| Formula | Space group | Case | Theory | Computed band gap [eV] | experiment |
|---|---|---|---|---|---|
| rock-salt BaS | Fm-3m | -1.5% biaxial strain in the (111) plane | PBE0 | 3.83 | unstrained BaS (Fm-3m): band gap = 3.81 eV (an indirect gap, at an unstated temperature) |
| AlTaCN | P3m1 | - | optB86b-vdW | 0.00 | - |
| rock-salt CaSe | Fm-3m | +1.5% uniaxial strain along [001] | GW (G₀W₀@PBE) | 3.61 | unstrained CaSe (NaCl structure, Fm-3m): band gap = 3.85 eV (2 K, indirect, X-Gamma) |
| beta-SiC | - | - | HSE06@PBE | 2.26 | band gap = 2.3 eV (3C, indirect) |
| C54 TiSi2 | Fddd | - | DFT-PBE | 0.00 | band gap = 0 eV (face-centred orthorhombic, a metal, no gap) |
| MgZn2S3 | P3m1 | - | DFT-HSE06 | 3.60 | - |
| cubic BAs | - | biaxially strained by +0.75% in the (001) plane | DFT-HSE06 | 1.74 | unstrained BAs (F-43m): band gap = 1.8 eV (approximate value) |
| CdZn2S2Te | P3m1 | - | DFT-HSE06 | 1.24 | - |
| WMoN | R3m | lattice fixed to that of TaMoN | DFT-r2SCAN | 0.00 | - |
| NaLiBr2 | P4/mmm | - | PW91 | 4.52 | - |
| CaF2 | Fm-3m | biaxially strained by -3% in the (001) plane, cell otherwise fixed | DFT (LDA) | 7.30 | unstrained CaF2 (Fm-3m): band gap = 12.2 eV |
| B2 InRh | - | - | DFT-PBEsol | 0.00 | - |